formula; symmetry; system; functional; remark; result; measured
In2GaN2Sb; P3m1; -; PBE; doubtful; electronic density of states near the Fermi level (within about 0.2 eV) 0.241 states/eV per atom; -
SnPb3O4; I4mm; -1.2% biaxial strain in the (001) plane; SCAN; -; harmonic mean of the directional hole effective masses 1.794 m₀; -
KCuWN2; P-4m2; -; WC; -; electronic density of states near the Fermi level (within about 0.2 eV) 0.585 states/eV per atom; -
BiAsSe2Te; -; ultrathin sheet; PBEsol; doubtful; E_vac − E_CBM 4.85 eV; -
SiGeF8; C2/m; -; PBE+D3(BJ); -; "average nearest-neighbour interatomic distance 1.724 Å; unit cell dimension b 3.732 Å; average distance from the Si site to its 6 nearest neighbors 1.750 Å"; -
TaNbN2; Cm; -; HSE06; -; calculated electronic band gap 0.97 eV; -
cubic perovskite SrHfO3; -; -; r²SCAN; -; ΔE relative to P4/mbm 19.67 meV/atom; -
CaMg2Sb2; P-3m1; +2.4% biaxial strain in the (10-10) plane; LDA; -; mean atomic volume 27.8 Å^3/atom; unstrained CaMg2Sb2 (P-3m1): volume 28.51 Å³/atom (diffraction)